DFT results

N1 Pd1 Ti2 in P63/mmc / HSE06 hybrid DFT / density of states within about 0.2 eV of the Fermi level: 0.570 states/eV per atom
As2 Ca1 La1 Pd2 in P-3m1 / vdW-DF3-opt1 / density of states within about 0.2 eV of the Fermi level: 0.305 states/eV per atom
VTeSe4 in C2/m, sheet, 4 layers / r2SCAN+D3(BJ) / density of states within about 0.2 eV of the Fermi level: 0.218 states/eV per atom / spin polarisation near the Fermi level: 51.32 % / largest spin moment on one atom: 1.548 μB
(110) Au1 Cu1 Si1 surface in F-43m, t_film = 8.1 Å / vdW-DF3-opt1 (remark: doubtful) / density of states within about 0.2 eV of the Fermi level: 0.279 states/eV per atom
(10-10) Au2 La1 Mg1 Zn2 surface in P-3m1, t_film = 7.8 Å / DFT (PBEsol) / density of states within about 0.2 eV of the Fermi level: 0.661 states/eV per atom
Pt1 Ta5 in C2/m / r2SCAN meta-GGA / density of states within about 0.2 eV of the Fermi level: 0.608 states/eV per atom
Hf2Se3 in C2/c, (010) surface, 16.7 Å film / HSE06 hybrid DFT / density of states within about 0.2 eV of the Fermi level: 0.416 states/eV per atom
C2 Cr3 in R-3c / r2SCAN meta-GGA / density of states within about 0.2 eV of the Fermi level: 1.164 states/eV per atom / shear modulus (Hill average): 75.70 GPa / Young's modulus (Hill average): 209.6 GPa / elastic constant C11: 432.7 GPa / elastic constant C12: 212.4 GPa / elastic constant C13: 251.9 GPa [lab value: C2 Cr3 (Pnma): shear modulus 182 GPa (polycrystal, ultrasonic interferometry); C2 Cr3 (orthorhombic, Pnma): Young's modulus 370 GPa]
(010) Co1 Nb2 Si2 surface in C2/m, t_film = 3.7 Å / DFT (PBEsol) / density of states within about 0.2 eV of the Fermi level: 0.912 states/eV per atom
(001) Ge2 Ir1 Mo2 Ni1 surface in P-4m2, t_film = 12.6 Å / DFT (PBEsol) / density of states within about 0.2 eV of the Fermi level: 0.892 states/eV per atom / spin polarisation near the Fermi level: 10.18 % / largest spin moment on one atom: 0.680 μB
(101) Co2 Ni1 surface in I41/amd, t_film = 10.3 Å / r2SCAN meta-GGA / density of states within about 0.2 eV of the Fermi level: 0.914 states/eV per atom / spin polarisation near the Fermi level: -62.92 % / largest spin moment on one atom: 2.087 μB
(101) Al8 Si1 surface in I4/mmm, t_film = 3.6 Å / HSE12 (remark: doubtful) / density of states within about 0.2 eV of the Fermi level: 0.586 states/eV per atom
(110) Al4 Ni3 Rh1 surface in P4/mmm, t_film = 8.2 Å / HSE06 hybrid DFT / density of states within about 0.2 eV of the Fermi level: 0.338 states/eV per atom
(100) Fe4 Ge2 Lu1 surface in P42/mnm, t_film = 10.5 Å / HSE06 hybrid DFT / density of states within about 0.2 eV of the Fermi level: 0.406 states/eV per atom / spin polarisation near the Fermi level: -16.89 % / largest spin moment on one atom: 3.136 μB
(110) Np1 Te1 surface in Pm-3m, t_film = 7.8 Å / DFT (PBEsol) / density of states within about 0.2 eV of the Fermi level: 3.733 states/eV per atom / spin polarisation near the Fermi level: 93.29 % / largest spin moment on one atom: 4.216 μB
(110) Al1 Mg1 Sc1 Y1 surface in F-43m, t_film = 10.0 Å / DFT-LDA / density of states within about 0.2 eV of the Fermi level: 1.015 states/eV per atom
Se8 Sn1 Ti2 Zr1 in C2/m, atomically thin sheet, 1-layer slab / r2SCAN meta-GGA / density of states within about 0.2 eV of the Fermi level: 0.108 states/eV per atom
In2 Mg1 Sr3, (110)-oriented film, about 9 Å thick, with aluminum in place of the outermost indium / HSE06 hybrid DFT (remark: doubtful) / density of states within about 0.2 eV of the Fermi level: 0.720 states/eV per atom
(111) Ag3 Au1 In8 surface in Pm-3m, t_film = 7.6 Å / r2SCAN+SOC (remark: doubtful) / density of states within about 0.2 eV of the Fermi level: 0.274 states/eV per atom
(001) In2 Pd1 Zr1 surface in Cmcm, t_film = 10.4 Å / DFT-LDA / density of states within about 0.2 eV of the Fermi level: 0.664 states/eV per atom
Hf3 Si2 in P4/mbm / r2SCAN meta-GGA / density of states within about 0.2 eV of the Fermi level: 0.631 states/eV per atom
(100) Co4 Ni3 surface in Immm, t_film = 4.9 Å / DFT (PBEsol) / density of states within about 0.2 eV of the Fermi level: 1.289 states/eV per atom / spin polarisation near the Fermi level: -65.86 % / largest spin moment on one atom: 1.894 μB
C2 Ga1 Ge1 Sc4 in P-6m2 / HSE06 hybrid DFT / density of states within about 0.2 eV of the Fermi level: 0.205 states/eV per atom
Hf4RhCu in P4/mmm, (101) surface, 12.2 Å film / WC / density of states within about 0.2 eV of the Fermi level: 0.798 states/eV per atom